Simulation summary

crystal  symmetry  theory  remark  atomic volume [A^3/atom]  measured
NaLi3Cl4  Pm-3m, no. 221  DFT (LDA)  -  17  -
zinc-blende GeC  F-43m, no. 216  DFT-PBEsol  -  12  -
rock-salt ZnO  Fm-3m, no. 225  DFT-PBEsol  -  10  ZnO (P63mc): volume = 11.90 Å³/atom (298 K, diffraction)
Al4AsP3  P-43m  PBEsol+D3  -  21  -
Cd2Mn3Te5  R3m  PET-OMat-S (machine-learned potential)  not the ground state  34  -
MnFePtNi  P4mm, no. 99  DFT-PBEsol  -  13  -
MgZnS2  Cm, no. 8  DFT-PBEsol  -  21  -
cubic CsPbBr3  -  vdW-DF-C09  -  39  volume = 40.45 Å³/atom (diffraction)